First-principles data

ScTa₅C₆ (space group C2/m, No. 12) | DFT (r2SCAN) | ΔHf: -0.78 eV per atom
Na₃Bi₂O₆ (space group C2, No. 5), element: O, face: (1 0 -2) | DFT (r2SCAN) | O vacancy formation energy E_vac at the surface: 0.03 eV
(111)-oriented Ta₆Ni₈Be₁₅ surface (space group Fm3̄m, No. 225) | RPBE | DFT-RPBE adsorption energy E_ads of N: -2.51 eV
tetragonal Fe2B (space group I4/mcm), (332) surface | DFT (r2SCAN) | surface energy per unit area: 2.83 J/m^2
Ba₂OTe (space group P4/nmm, No. 129) | r2SCAN+rVV10 | average volume per atom: 31.7 A^3/atom [expt.: volume 31.49 Å³/atom (200 K, diffraction)]
ZrOs (space group Pm3̄m, No. 221) | DFT (r2SCAN) | total magnetic moment per atom: 0.00 Bohr magnetons per atom
(110)-oriented α-nickel molybdate surface, slab: large | the study of adsorption in HSE06 (starting from r2SCAN+rVV10's structures) | energy of adsorption of CO from the Heyd–Scuseria–Ernzerhof (HSE06) functional: -0.33 eV
Ti3CrC4 (space group C2/m) | DFT (r2SCAN) | mass density: 5.17 g/cc | cohesion energy: 6.69 eV per atom | DOS at EF: 0.257 per eV per atom